formula; space group; case; expt.; functional; result
Be5 Hg2 S7; I-4m2, tetragonal; -; -; PBEsol; "density 4.718 g/cm3; average nearest-neighbor distance 2.200 Å; lattice parameter a 3.552 Å; c-axis lattice parameter 37.42 Å; average distance from the Be site to its 4 nearest neighbors 2.123 Å"
ordered Mg2TeI1.5Br0.5; Cm, monoclinic; -; -; r2SCAN+D3(BJ); "density 4.486 g/cm3; average nearest-neighbor distance 2.859 Å; lattice parameter a 21.63 Å; length of lattice vector b 4.128 Å; c-axis lattice parameter 7.138 Å; ∠(a, c) of the conventional cell 109.3 °"
Ge1 Mo3 Nb3 Si1; R3, rhombohedral; -; -; r2SCAN; "density 8.814 g/cm3; average nearest-neighbor distance 2.565 Å; lattice parameter a 7.080 Å; c-axis lattice parameter 8.687 Å; average distance from the Si site to its 12 nearest neighbors 2.797 Å"
Ag3 Ba2 Ni1 Si2; P3m1, trigonal; -; -; r2SCAN; "density 6.203 g/cm3; average nearest-neighbor distance 2.727 Å; lattice parameter a 4.400 Å; c-axis lattice parameter 11.38 Å; average distance from the Ag site to its 6 nearest neighbors 2.672 Å"
As1 Bi4 Ga1 In4; R3m, rhombohedral; -; -; r2SCAN; "density 6.761 g/cm3; average nearest-neighbor distance 2.810 Å; lattice parameter a 4.638 Å; c-axis lattice parameter 56.95 Å; average distance from the Bi site to its 4 nearest neighbors 2.881 Å"
BaPt2Ge; P63/mmc; -; -; r2SCAN; "density 10.54 g/cm3; average nearest-neighbor distance 2.773 Å; lattice parameter a 4.393 Å; c-axis lattice parameter 11.31 Å; average distance from the Pt site to its 6 nearest neighbors 2.658 Å"
Au2 In1 Ti1; P4/mmm, tetragonal; -; -; r2SCAN; "density 12.56 g/cm3; average nearest-neighbor distance 2.862 Å; lattice parameter a 3.107 Å; c-axis lattice parameter 7.626 Å; average distance from the In site to its 12 nearest neighbors 3.041 Å"
O6 Te1 W1; Cmmm, orthorhombic; -; -; r2SCAN; "density 5.787 g/cm3; average nearest-neighbor distance 1.892 Å; lattice parameter a 7.312 Å; length of lattice vector b 12.68 Å; c-axis lattice parameter 7.568 Å; average distance from the Te site to its 6 nearest neighbors 1.898 Å"
n-butane (C4H10); -; (001) in-plane biaxial strain of -3.6%; -; HSE06+D3; "density 0.937 g/cm3; average nearest-neighbor distance 1.093 Å; shortest bond length from C to its first coordination sphere 1.090 Å; maximum distance from C to its first-shell neighbors 1.096 Å"
Sb2MoO6; Aea2; -; -; PBEsol; density 5.826 g/cm3
TiMo4Ru; C2/m; -; -; r2SCAN; "density 9.601 g/cm3; average nearest-neighbor distance 2.681 Å; lattice parameter a 9.856 Å; length of lattice vector b 3.137 Å; c-axis lattice parameter 6.289 Å; ∠(a, c) of the conventional cell 108.6 °"
perovskite CdTiO3; Pnma, orthorhombic; -; density = 6.5 g/cm³ (orthorhombic, 298 K), a = 5.422, b = 7.62, c = 5.307 Å (295 K, neutron powder diffraction, on the paper's own axes); r2SCAN; "density 6.255 g/cm3; average nearest-neighbor distance 2.028 Å; lattice parameter a 5.438 Å; length of lattice vector b 7.641 Å; c-axis lattice parameter 5.322 Å; shortest interatomic distance involving Cd 2.261 Å"
Al4 Cu1 Ni2 Pt1; Amm2, orthorhombic; -; -; r2SCAN; "density 7.914 g/cm3; average nearest-neighbor distance 2.522 Å; lattice parameter a 2.979 Å; length of lattice vector b 5.865 Å; c-axis lattice parameter 11.63 Å; average distance from the Cu site to its 8 nearest neighbors 2.555 Å"
As4 Be1 Cd1 Si2; I-4, tetragonal; -; -; PBEsol; "density 4.671 g/cm3; average nearest-neighbor distance 2.345 Å; lattice parameter a 5.575 Å; c-axis lattice parameter 10.92 Å; average distance from the Be site to its 4 nearest neighbors 2.288 Å"
C1 S2; C2/c, monoclinic; -; C1 S2 (phase not stated): density = 1.5539 g/cm³ (157.5 K); r2SCAN+D3(BJ); "density 1.592 g/cm3; average nearest-neighbor distance 1.552 Å; lattice parameter a 8.006 Å; length of lattice vector b 7.970 Å; c-axis lattice parameter 5.824 Å; ∠(a, c) of the conventional cell 121.3 °"
N1 O1; P2_1/c, monoclinic; -; density = 1.556 g/cm³ (solid, 78 K), b = 3.96 Å (X-ray diffraction, on the paper's own axes); rev-vdW-DF2; "density 1.855 g/cm3; average nearest-neighbor distance 1.374 Å; lattice parameter a 4.423 Å; length of lattice vector b 3.684 Å; c-axis lattice parameter 7.633 Å; ∠(a, c) of the conventional cell 120.2 °"